| crystal | symmetry | method | remark | ΔH_f [eV atom⁻¹] | expt. |
|---|---|---|---|---|---|
| GeSc2Te4 | I-4m2 | DFT-LDA | doubtful: it includes the strain energy of another functional's geometry | -0.80 | - |
| ordered Ta₁.₂₅Nb₀.₇₅N₃ | Pm | PET-OMAD-S (machine-learned potential) | - | -1.22 | - |
| Zn₂InPN₄ | Pmn2₁ | r²SCAN | doubtful: it includes the strain energy of another functional's geometry | -0.44 | - |
| La₃Ag₂Zn | P4/mmm | PET-MAD-S 1.6 (machine-learned potential) | - | -0.28 | - |
| Sr2MnRh4Sb3 | P-4m2 | HSE | not the ground state | -0.83 | - |
| HfCoAs | Pnma | PET-OMat-S (machine-learned potential) | - | -0.78 | - |
| MoRhCo₂ | P3m1 | HSE | doubtful: it includes the strain energy of another functional's geometry | -0.02 | - |
| FePt₃Cu₂ | Cmmm | GGA-PBEsol | - | -0.17 | - |
| Pd6AlIn | Fm-3m | GGA-PBEsol | - | -0.52 | - |
| NiB | I41/amd | GGA-PBEsol | - | -0.29 | NiB (Cmcm): formation enthalpy = -46 kJ/mol (quoted from thermochemical reference data) |
| Ag₉Cu | P4/m | HSE | doubtful: it includes the strain energy of another functional's geometry | 0.03 | - |
| NiCuSn₆ | R3̄ | r²SCAN | - | 0.10 | - |